{"formula": "Au3Pt", "sg": "No. 221", "case": "using the PtPd3 cell parameters", "xc": "HSE06 hybrid DFT", "computed energy gap [eV]": 0.00}
{"formula": "PbCd5SSe5", "sg": "No. 146", "xc": "PET-MAD-S 1.6 (machine-learned potential)", "c44 [GPa]": 10.68, "Poisson's ratio from the Hill-averaged bulk and shear moduli": 0.392, "polycrystalline longitudinal elastic wave velocity v_l [km s⁻¹]": 3.111, "transverse acoustic velocity v_T in polycrystalline form [km s⁻¹]": 1.313, "elastic-constant Debye temperature T_D [K]": 142.8}
{"formula": "BaPbBO3Br", "sg": "P3", "case": "+2.4% biaxial strain in the (0001) plane", "xc": "r2SCAN-L", "computed E_g (direct) [eV]": 4.149}
{"formula": "ZnIrBa2O6", "sg": "No. 225", "case": "pressure: 6 GPa", "xc": "HSE06 hybrid DFT", "remark": "not the ground state", "maximum local spin moment [μB]": 1.384}
{"formula": "LaYCN2O2", "sg": "P3m1", "xc": "DFT (PBEsol)", "c33 [GPa]": 205.6, "c44 [GPa]": 11.03, "Poisson's ratio from the Hill-averaged bulk and shear moduli": 0.398, "polycrystalline longitudinal elastic wave velocity v_l [km s⁻¹]": 5.624, "transverse acoustic velocity v_T in polycrystalline form [km s⁻¹]": 2.317, "elastic-constant Debye temperature T_D [K]": 316.9}
{"formula": "Pb5MgSSe5", "sg": "No. 10", "case": "+4.5% (001) biaxial strain, out-of-plane dimension fixed", "xc": "r2SCAN meta-GGA", "remark": "without LO-TO splitting", "highest Γ-point phonon frequency [cm⁻¹]": 210}
{"formula": "Au2SnSb", "sg": "No. 6", "xc": "DFT-LDA", "DOS near E_F (about ±0.2 eV) [states/eV per atom]": 0.423, "mean magnitude of the group velocity on the Fermi surface [10⁵ m/s]": 10.44}
{"formula": "MgCaO2", "sg": "No. 59", "case": "under biaxial strain of +1.6% in the (001) plane", "xc": "r2SCAN+D3(BJ)-ATM", "E(ε) − E(0) [meV/atom]": 5.318, "avg. in-plane stress (+ = tension) [GPa]": 4.541}
{"formula": "Ni3IrSc2", "sg": "No. 166", "xc": "r2SCAN meta-GGA", "DOS near E_F (about ±0.2 eV) [states/eV per atom]": 0.915}
{"formula": "ordered Sc0.5Ga0.5N", "sg": "No. 129", "xc": "HSE06 hybrid DFT", "computed energy gap [eV]": 1.48}
{"formula": "chalcopyrite CuBSe2", "sg": "I-42d", "xc": "DFT (PBEsol)", "compression modulus [GPa]": 101}
{"formula": "NbTa2", "sg": "No. 139", "xc": "vdW-DF-cx", "computed energy gap [eV]": 0.00}
{"formula": "ordered Sc0.75Al0.25N", "sg": "No. 221", "xc": "r2SCAN+rVV10", "computed energy gap [eV]": 0.78}
{"formula": "PbAt2", "sg": "P63mc", "case": "+2.4% uniaxial strain along [11-20]", "xc": "CAM-B3LYP", "computed energy gap [eV]": 4.53}
{"formula": "ε-InSe", "experiment": "band gap = 1.31 eV (4 K, near-band-edge photoluminescence peak)", "xc": "r2SCAN meta-GGA", "computed E_g (direct) [eV]": 0.871}
{"formula": "BeCd3Se4", "sg": "No. 160", "xc": "HSE06 hybrid DFT", "ΔH_f [eV/atom]": -0.71}